First-principles data

According to WC, a (010)-oriented slab of PtNiGeSi (~12 Å thick) has a calculated bandgap energy of 0.00 eV.
At the HSE06 level, 2H-ScCuO2 (P63/mmc) shows a calculated bandgap energy of 3.77 eV. Experiment gives ScCuO2 (phase not stated) an optical gap of 3.3 eV.
At the r2SCAN level, a (110) film of Li (about 11 Å thick) shows a calculated bandgap energy of 0.00 eV.
According to HSE06@PBE, the (11-20) surface of CuPt-ordered GaAlAs2 (R3m) (8.1 Å film) has a calculated bandgap energy of 1.74 eV.
At the PBEsol level, monoclinic B12Ge2C (Cm) shows a calculated bandgap energy of 0.60 eV.
According to PBE0@PBE, a sheet of BiInI2Br4 (P1) (3 layers) has a calculated bandgap energy of 3.58 eV.
At the PBE0@PBE level, the (11-20) surface of GaAl3O6 (R-3) (9.7 Å film) shows a calculated bandgap energy of 5.69 eV. As measured, GaAl3O6 (alloy, R-3c) has a band gap of 7.88 eV (film, XPS energy-loss onset).
According to r²SCAN+rVV10, monoclinic ZrTiO4 (Pc) has a calculated bandgap energy of 3.28 eV. Measurements on ZrTiO4 (alloy, Pbcn) find a band gap of 3.65 eV (diffuse reflectance at room temperature).
At the PBE0@PBE level, a 2D form of orthorhombic Sb2S3 (Pnma) (2-layer stack) shows a calculated bandgap energy of 2.42 eV. In experiments on bulk Sb2S3 (stibnite, Pnma), the band gap is 1.72 eV.
At the HSE06@PBE level, trigonal Cs3P2Cl9 (P-3m1) shows a calculated bandgap energy of 2.96 eV.
At the PBE+D3 level, the (110) face of tetragonal MgZnO2 (P4/mmm) (thickness t = 6.4 Å) shows a calculated bandgap energy of 1.22 eV. When Mg0.5Zn0.5O (alloy) is measured, the band gap is 4.5 eV (film, metastable solid solution).
According to PBE, wurtzite MgTe (P6_3mc) has a calculated bandgap energy of 2.37 eV. When it is measured, the band gap is 3.49 eV (β, wurtzite, direct).
According to PBE, the (010) face of monoclinic CoFe (P2_1/m) (thickness t = 10.0 Å) has a calculated bandgap energy of 0.00 eV. Experimentally, bulk CoFe (phase not stated) has a band gap of 0 eV (metallic, no gap).
At the HSE06@PBE level, the (001) face of monoclinic HfO2 (thickness t = 7.9 Å) shows a calculated bandgap energy of 6.12 eV. In the lab, bulk HfO2 (P21/c) shows a band gap of 5.9 eV.
According to rev-vdW-DF2, a 2D form of CdCl2-type CoCl2 (R-3m) (4-layer stack) (remark: doubtful: the gap is so narrow that the bands may be crossed or inverted) has a calculated bandgap energy of 0.10 eV. In experiments on CoCl2 (R-3m), the band gap is 3.9 eV (film, 1 layer, scanning tunnelling spectroscopy at low temperature).
According to GW (G0W0@PBEsol), cubic Na3SbSe4 (I-43m) has a calculated bandgap energy of 2.07 eV.
According to HSEsol, the (10-10) face of beta-CuCl (thickness t = 13.2 Å) has a calculated bandgap energy of 2.63 eV. Experimentally, bulk CuCl (γ) has a band gap of 3.4 eV (direct).
According to PBEsol, the (11-20) face of trigonal CdHgBe2S4 (P3m1) (thickness t = 3.7 Å) has a calculated bandgap energy of 2.40 eV.
At the PBE+D3(BJ) level, a 2D form of monoclinic W3S4Se2 (Cm) (4-layer stack) shows a calculated bandgap energy of 0.41 eV.
At the PBE level, the (11-20) face of rhombohedral Mg2AsI (R3m) (thickness t = 11.0 Å) shows a calculated bandgap energy of 1.26 eV.
At the HSEsol level, tetragonal Y3InP2N2 (P4/mmm) shows a calculated bandgap energy of 0.00 eV.
At the LDA level, the (11-20) face of rhombohedral Ga3Al2Sb5 (R3m) (thickness t = 8.8 Å) shows a calculated bandgap energy of 0.69 eV. In the lab, Al0.4Ga0.6Sb (alloy, F-43m) shows a band gap of 1.16 eV (300 K, cast ingot, p-type 8.6e17 to 2.8e18 cm-3, optical).
According to HSE06@PBE, the (110) face of zinc-blende GaP (F-43m) (thickness t = 5.8 Å) has a calculated bandgap energy of 1.00 eV. When bulk GaP (F-43m) is measured, the band gap is 2.2 eV (surface-barrier photoresponse).
At the PBEsol level, the (100) surface of CoAg2Cu (Ama2) (4.3 Å film) shows a calculated bandgap energy of 0.00 eV.
At the HSE06@PBE level, a sheet of 4H-SnS2 (P63mc) (2 layers) shows a calculated bandgap energy of 2.23 eV. Experimentally, bulk SnS2 (4-layer polytype, P63mc) has a band gap of 2.22 eV (optical absorption).
According to HSE03, tetragonal perovskite BaTiO3 has a calculated bandgap energy of 2.96 eV. As measured, it has a band gap of 3.2 eV (tetragonal, approximate).
According to GW (G0W0@PBE), CuAu-ordered Ga2AsP (P-4m2) has a calculated bandgap energy of 1.57 eV. Experiment gives Ga2AsP (alloy, F-43m) a band gap of 2.0 eV (300 K).
At the r2SCAN level, the (111) face of diamond (C) (hydrogen-terminated film, 6.2 Å thick) shows a calculated bandgap energy of 3.33 eV. Measurements on C (diamond, Fd-3m) find a band gap of 5.47 eV (undoped).
According to PBE, the (100) face of tetragonal Zr3Ga2 (P4/mbm) (thickness t = 7.3 Å) has a calculated bandgap energy of 0.00 eV.
At the r2SCAN level, orthorhombic ZnCd3Te2Se2 (Fmm2) shows a calculated bandgap energy of 0.99 eV.
According to PBE, tetragonal Pt2Cu2Te3S (I4/mmm) has a calculated bandgap energy of 0.00 eV.
At the LDA level, monoclinic InGa2PAs2 (Cm) shows a calculated bandgap energy of 0.42 eV.